Calculated properties

When InKSe2 (C2/c) is measured, the band gap is 2.71 eV (film, UV/visible spectroscopy). revPBE gives InKSe2 (C2/c, no. 15) a computed direct band gap of 1.49 eV. Measurements on NaOsO3 (Pnma) find a band gap of 0.1 eV (extrapolated to 0 K, by optical conductivity). r2SCANh gives NaOsO3 (Pnma) a computed VBM–CBM gap of 1.49 eV. As measured, Nb3KO8 (Cmcm) has a volume of 14.91 Å³/atom (diffraction). rev-vdW-DF2 gives Nb3KO8 (Cmcm, no. 63) an average volume per atom of 15.2 Å³/atom. HSE06+D3 gives NaCaB5O6(OH)6·5H2O (P-1) a shear modulus (isotropic average) of 20.2 GPa, an isotropic Young's modulus of 52.0 GPa, an aggregate Poisson's ratio of 0.288, an elastic constant C11 of 84.5 GPa, an elastic constant C12 of 19.6 GPa and an elastic constant C13 of 21.0 GPa. Experimentally, InTaO4 (P2/c) has a bulk modulus of 179 GPa (powder, X-ray diffraction under pressure). vdW-DF3-opt2 predicts that wolframite InTaO4 (P2/c) has an incompressibility of 176 GPa. In experiments on Bi2MnTe4 (R-3m), the band gap is 0.17 eV (single crystal, 30 K, infrared interband onset). PBE0 predicts that Bi2MnTe4 (R-3m) has a computed direct band gap of 1.98 eV. In the lab, Ba3Cr2O8 (R-3m) shows a = 5.742, c = 21.387 Å (rhombohedral R-3m, hexagonal axes, 300 K, hexagonal setting, powder neutron diffraction). B3LYP predicts that Ba3Cr2O8 (R-3m) has a unit-cell parameter a of 5.843 Å and a unit-cell edge length c of 21.498 Å. vdW-DF3-opt2 gives marcasite-type RuP2 (Pnnm, no. 58) a computed direct band gap of 0.96 eV. Measurements on YbPO4 (I41/amd) find a = 6.824, c = 5.98 Å (zircon). MS2 predicts that xenotime YbPO4 has a unit-cell parameter a of 6.835 Å and a unit-cell edge length c of 5.952 Å. As measured, Cr2CdS4 (Fd-3m) has a saturation moment per atom of 0.843 μB (spinel). BEEF-vdW predicts that Cr2CdS4 thiospinel has a magnetic moment per atom of 0.86 μB per atom. As measured, SrCN2 (R-3m) has a volume of 17.12 Å³/atom (293 K, diffraction). revPBE+D3 gives β-SrCN2 (R-3m, no. 166) an average volume per atom of 17.6 Å³/atom. In experiments on AlOCl (Pmmn), the volume is 16.71 Å³/atom (diffraction). MACE-MPA-0 (a learned potential that was trained on PBE), at its own relaxed structure and not DFT's gives AlOCl (Pmmn) an average volume per atom of 17.5 Å³/atom. AM05 predicts that PdCs2Se8 (I41/acd, no. 142) has a ΔEf of -0.51 eV/atom. SCAN predicts that A15 IrTi3 has a magnetic moment per atom of 0.10 μB per atom. optB88-vdW gives C14 Mn2Sc an average volume per atom of 13.8 Å³/atom. In the lab, AlFe (Pm-3m) shows a Young's modulus of 260 GPa. optB88-vdW predicts that CsCl-type AlFe has a shear modulus (isotropic average) of 97.2 GPa, an isotropic Young's modulus of 247 GPa, an aggregate Poisson's ratio of 0.271, an elastic constant C11 of 260 GPa, an elastic constant C12 of 140 GPa and an elastic constant C13 of 140 GPa. Experiment gives Cs2SO4 (Pnma) a volume of 20.00 Å³/atom (diffraction). PBE0 predicts that beta-Cs2SO4 has an average volume per atom of 20.9 Å³/atom. PBE0 predicts that C15 Pt2La has a magnetic moment per atom of 0.00 μB per atom. PBE+D3 gives Sr2Nb2O7 (Cmc21) an ion-clamped dielectric constant of 4.70. When Cu3Au (Pm-3m) is measured, the bulk modulus is 152 GPa. OFR2 gives L12 Cu3Au (Pm-3m) an incompressibility of 164 GPa. In the lab, ZrBa2S4 (I4/mmm) shows a = 4.854, c = 15.911 Å (single crystal, 100 K, single-crystal X-ray diffraction). DFT-PBEsol predicts that K2NiF4-type ZrBa2S4 has a unit-cell parameter a of 4.927 Å and a unit-cell edge length c of 15.568 Å. r2SCAN, corrected for spin-orbit coupling gives chalcopyrite LiGaTe2 (I-42d) a ΔEf of -0.74 eV/atom. Experiment gives ZrS3 (P21/m) a formation enthalpy of -619.8 kJ/mol (powder, assessed value from Chemical Thermodynamics of Zirconium). DFT (LDA) predicts that ZrS3 (P21/m, no. 11) has a ΔEf of -1.33 eV/atom. When MgSr2Si2O7 (P-421m) is measured, the volume is 13.81 Å³/atom (293 K, diffraction). revPBE gives Sr-åkermanite (MgSr2Si2O7) (P-421m, no. 113) an average volume per atom of 14.6 Å³/atom.